Computed values

Li2Ta2SeTe3 [P3m1], at 4 GPa / r2SCAN50 / theoretical band gap E_g: 2.7 eV
Hf4Zn2Ga5 [P2/m] / PBEsol / theoretical band gap E_g: 0.0 eV
1T-PtS2 [P-3m1], +4.5% shear strain between [11-20] and [0001] / r2SCAN+D3(BJ) / theoretical band gap E_g: 0.7 eV; vs experiment: unstrained PtS2 (P-3m1): band gap 0.7 eV (powder, quoted from Hulliger)
PdAgSn6 [R-3] / HSE12 / theoretical band gap E_g: 0.0 eV
Y2Pt4PbGa [P-3m1] / SCAN / theoretical band gap E_g: 0.0 eV
Lu4FeZn3 [P4/mmm], in the unit cell of Sc4FeZn3 / LDA / theoretical band gap E_g: 0.0 eV
Ag3SCl2 [Immm] / r2SCAN / theoretical band gap E_g: 0.0 eV
NaNCO [R3m] / vdW-DF-cx / theoretical band gap E_g: 4.6 eV
Bi2RuTiO6 [R-3m], pressurized to 1.5 GPa / r2SCAN (remark: doubtful: the gap is so narrow that the bands may be crossed or inverted) / theoretical band gap E_g: 0.0 eV
In2Ga2SSe3 [Pm], -2.4% biaxial strain in the (001) plane / HSE06+D3 / theoretical band gap E_g: 2.1 eV
WNb2S4Se2 [P-6m2] / HSE06+D3(BJ) / theoretical band gap E_g: 0.0 eV
Ta4CdC3 [P63/mmc] / BEEF-vdW / theoretical band gap E_g: 0.0 eV